Simulation summary

OFR2 predicts that Cs$_2$KMoBr$_6$ (Fm$\bar{3}$m) has a net magnetic moment of 0.3 μB per atom.

HISS predicts that LaLuScAg$_3$ (I4/mmm) has a density of states within about 0.4 eV of the Fermi level of 0.649 states/eV per atom.

DFT (PBEsol) predicts that AlB4N3P2 (R3m) (remark: without LO-TO splitting) has a highest zone-center phonon frequency of 1095 cm⁻¹.

r2SCAN+D3(BJ)-ATM predicts that Al4GaN5 (Immm) has a volume of 8 Å³ per atom.

sX-LDA gives HfZrPtSe$_6$ (P3m1) (biaxially strained by +1% in the (0001) plane) (remark: doubtful: the gap is so narrow that the bands may be crossed or inverted) a calculated smallest direct gap of 0.989 eV.

DFT (PBEsol) gives CdGa$_4$Sb$_4$Se (R3m) a shear modulus (Hill average) of 27.55 GPa, a Young's modulus (Hill average) of 70.05 GPa, an elastic constant C11 of 92.73 GPa, an elastic constant C12 of 32.09 GPa, an elastic constant C13 of 27.29 GPa and an elastic constant C33 of 101.1 GPa.

DFT (PBEsol) gives Y3Al4Ge2 (P-62m) (remark: without LO-TO splitting) a highest zone-center phonon frequency of 316 cm⁻¹.

N12 predicts that Rb$_2$KTlCl$_4$ (P2/m) (remark: doubtful) has a hole mass (harmonic mean over directions) of 2.129 m_e.

rev-vdW-DF2 predicts that ZrTiPd (P4/nmm) has a density of states within about 0.2 eV of the Fermi level of 0.848 states/eV per atom.

DFT (PBEsol) predicts that PtAg$_3$ (Pm$\bar{3}$m) (uniaxial ε_[001] = +2%, ε$_⊥$ = 0) (remark: without LO-TO splitting) has a highest zone-center phonon frequency of 180 cm⁻¹.

DFT (PBEsol) gives NiAu$_3$In$_2$ (P$\bar{3}$m1) (remark: without LO-TO splitting) a highest zone-center phonon frequency of 164 cm⁻¹.

r2SCAN meta-GGA gives WGeSi (Fdd2) a volume of 14 Å³ per atom.

PET-OMat-S (machine-learned potential) gives Cu2GeTe3 (P31m) a formation energy of -0.1 eV per atom. In the lab, Cu2GeTe3 (phase not stated) shows a formation enthalpy of -92 kJ/mol (298 K, EMF).

vdW-DF3-opt2 gives AgCd2GaSe4 (I-42m) a mean electron effective mass of 0.04 electron masses.

PBEsol+D3(BJ) gives Li5PS (P4/mmm) a formation energy of -1.0 eV per atom.

HSE12s+SOC predicts that Ga$_5$Al$_2$P$_3$Sb$_4$ (R3m) (biaxially strained by -3% in the (0001) plane) has an energy relative to the unstrained cell of 22.33 meV/atom and a mean in-plane stress, positive in tension of -4.971 GPa.

r2SCAN meta-GGA predicts that Cd$_2$Sn$_2$As$_2$BiSb (C2) (under an applied pressure of 0.5 GPa) has a longest distance from Sn to its first shell of neighbours of 2.874 Å and a change in volume of -1.091 %.

r2SCAN meta-GGA gives Na$_2$NiO$_2$ (P$\bar{3}$m1) (remark: without LO-TO splitting) a highest zone-center phonon frequency of 450 cm⁻¹.

DFT-LDA gives cadmium germanium phosphide chalcopyrite (biaxially strained by -0.5% in the (001) plane) an energy relative to the unstrained cell of 0.409 meV/atom and a mean in-plane stress, positive in tension of -0.538 GPa.

PBEsol+D3 gives Al4CO4 (Cmc21) (+2.25% uniaxial strain along [001]) a calculated band gap of 3.7 eV.

r2SCAN+D3(BJ)-ATM predicts that layered lithium niobite has a volume of 9 Å³ per atom. In experiments on LiNbO2 (P63/mmc), the volume is 9.66 Å³/atom (diffraction).

HSE06 hybrid DFT gives Sc$_3$N$_2$ (P$\bar{3}$m1) (+1.5% biaxial strain parallel to (0001), zero out-of-plane strain) (remark: without LO-TO splitting) a highest zone-center phonon frequency of 534 cm⁻¹.

r2SCAN meta-GGA gives Hf$_2$TiAg (P4/mmm) a density of states within about 0.2 eV of the Fermi level of 0.849 states/eV per atom, a mean Fermi velocity of 2.652 10⁵ m/s, a Drude plasma energy (mean over directions) of 3.186 eV, a Drude plasma energy (in the basal plane) of 3.457 eV, a Drude plasma energy (along c) of 2.560 eV and a resistivity times mean free path, ρλ (mean over directions) of 16.22 10⁻¹⁶ Ω m².

DFT (PBEsol) predicts that KLaSe$_2$ (P$\bar{3}$m1) has a formation energy of -1.7 eV per atom.